First-principles data

Compound  Symmetry  System  lab value  Method  Remark  Result
YReNi4  F-43m  on the lattice of YMnNi4  -  r2SCAN+rVV10  -  magnetic moment 0.67 μB/atom
Li2NbVS4  P-6m2  -  -  r2SCAN  -  lowest optical phonon at the zone centre (negative if imaginary) 65.40 cm⁻¹
Zn4SiGeO8  C2/m  -  -  SevenNet-l3i5+D3(BJ) (machine-learned potential)  -  shear modulus (Hill average) 66.47 GPa; Young's modulus (Hill average) 177.3 GPa; Poisson's ratio (Hill average) 0.333; longitudinal speed of sound in a polycrystal 6.889 km/s; transverse speed of sound in a polycrystal 3.445 km/s; elastic Debye temperature 527.4 K
Hf2GaC  R3m  P = 4 GPa  -  PBEsol  -  volume 15.5 Å³/atom
Ag4Ge  P4/nbm  -  -  r2SCAN  doubtful: two programs disagree under PBEsol  refractive index at 589 nm 2.436; extinction coefficient at 589 nm 4.209; refractive index at 193 nm 0.972
Mg2PSb3  Cmc21  -  -  GAM  -  shear modulus (Hill average) 14.52 GPa; Young's modulus (Hill average) 37.90 GPa; Poisson's ratio (Hill average) 0.305; longitudinal speed of sound in a polycrystal 3.704 km/s; transverse speed of sound in a polycrystal 1.963 km/s
PtCoCu6  P4/mmm  (001) in-plane biaxial strain of +0.8%  -  LDA  -  density of states within about 0.2 eV of the Fermi level 0.781 states/eV per atom; spin polarisation near the Fermi level -58.70 %; largest spin moment on one atom 1.351 μB
Pb2Mg2SSe3  P3m1  keeping the Pb2Cd2SSe3 lattice  -  HSE06  -  mean distance to the nearest neighbour 2.684 Å; mean distance from the Mg site to its 4 nearest neighbours 2.607 Å
Ta2Se5  C2/c  -  -  LDA  doubtful: it includes the strain energy of another functional's geometry  formation energy -0.48 eV/atom
Ga2In4AsSb5  Pmm2  -  -  PBEsol  -  shear modulus (Hill average) 23.08 GPa; Young's modulus (Hill average) 59.47 GPa; Poisson's ratio (Hill average) 0.288; Vickers hardness (empirical estimate) 3.485 GPa; longitudinal speed of sound in a polycrystal 3.708 km/s; transverse speed of sound in a polycrystal 2.022 km/s
Rh3Cu7  Cm  -  -  PET-OMat-S (machine-learned potential)  -  lowest optical phonon at the zone centre (negative if imaginary) 85.18 cm⁻¹
Ga2Al2B3As7  R3m  +1.5% biaxial strain in the (0001) plane  -  HSE06  -  computed smallest direct gap 0.859 eV; energy relative to the unstrained cell 5.046 meV/atom; mean in-plane stress, positive in tension 2.849 GPa
MnP-type PdGe  -  (001) in-plane biaxial strain of -1.2%  -  BEEF-vdW  -  density of states within about 0.2 eV of the Fermi level 0.298 states/eV per atom; energy relative to the unstrained cell 2.381 meV/atom; mean in-plane stress, positive in tension -1.627 GPa
TiRh  P4/mmm  (001) in-plane biaxial strain of +1%  -  CHGNet 0.3.0 (machine-learned potential)  -  energy relative to the unstrained cell 0.476 meV/atom; mean in-plane stress, positive in tension 0.433 GPa
SrMnWO6  P312  -  -  r2SCAN+rVV10  -  electron effective mass 2.79 m_e
YTiZrIr2  I-4m2  -  -  PBEsol  -  computed band gap 0.00 eV
HfZr4Se5Te5  P3m1  +3% uniaxial strain along [1-100]  -  r2SCAN+rVV10  -  lattice constant a 3.970 Å; lattice constant c 32.28 Å; density 6.049 g/cm³; mean distance to the nearest neighbour 2.775 Å; shortest distance from Te to its first shell of neighbours 2.867 Å; longest distance from Te to its first shell of neighbours 2.948 Å
BaMg2P2O8  P-3  (0001) in-plane biaxial strain of -2%  -  r2SCAN  -  electron effective mass 0.52 m_e
Rh3ReAs4  Pm  (001) in-plane biaxial strain of +1%  -  HSE06  -  volume 15.5 Å³/atom
PbIn2O4  Fd-3m  -  -  BEEF-vdW  -  lowest optical phonon at the zone centre (negative if imaginary) 88.02 cm⁻¹
Pt2Pd8MgInGe2  I4/mmm  +3.6% biaxial (001) strain at constant perpendicular cell length  -  r2SCAN  -  mean distance to the nearest neighbour 2.648 Å; shortest distance from In to its first shell of neighbours 2.887 Å; longest distance from In to its first shell of neighbours 2.930 Å
hcp In  -  -  In (I4/mmm): volume 26.14 Å³/atom (diffraction)  optPBE-vdW  -  volume 28.5 Å³/atom
cubic double perovskite Sr2AlNbO6  -  -  -  BEEF-vdW  doubtful  hole mass (harmonic mean over directions) 1.192 m_e
TiCo4Pt  F-43m  -1% biaxial strain in the (111) plane  -  OFR2  doubtful  magnetic moment 0.92 μB/atom
TiNiSi3  Cmmm  -  -  PET-OMat-S (machine-learned potential)  -  shear modulus (Hill average) 72.72 GPa; Young's modulus (Hill average) 186.8 GPa; Poisson's ratio (Hill average) 0.284; longitudinal speed of sound in a polycrystal 7.383 km/s; transverse speed of sound in a polycrystal 4.054 km/s; elastic Debye temperature 554.0 K
GaAlPAs  Pmm2  (100) in-plane biaxial strain of +2.25%  -  LDA  without LO-TO splitting  highest zone-center phonon 400 cm-1
C4H6As10  P21/c  P = 2 GPa  -  r2SCAN+D3(BJ)  -  longest distance from As to its first shell of neighbours 1.911 Å; change in volume -12.26 %
A15 Mo3Si  -  -4.5% axial strain in the [001] direction  -  HSE06  doubtful  density of states within about 0.2 eV of the Fermi level 0.355 states/eV per atom
lithium niobate-type MgTiO3  -  (0001) in-plane biaxial strain of +2%  unstrained MgTiO3 (R-3): volume 10.25 Å³/atom (diffraction)  r2SCAN+rVV10  -  volume 10.4 Å³/atom
GeO  Pmma  -  GeO (amorphous): refractive index 1.78  rev-vdW-DF2  -  reflectance at 589 nm 19.34 %; refractive index at 589 nm 1.951; extinction coefficient at 589 nm 0.983; refractive index at 193 nm 2.098; extinction coefficient at 193 nm 1.409
Na2ScInCl6  R3  -  -  HSE06  -  computed band gap 3.65 eV
KZnCl3  Pm-3m  -  -  HSE06  -  computed band gap 3.03 eV